Ge3Ti5 (P6_3/mcm, No. 193)
functional: DFT-r2SCAN
formation energy from the elements: -0.75 eV atom⁻¹
measured: formation enthalpy -0.7234 eV/atom (powder, 298 K, Knudsen effusion mass spectrometry)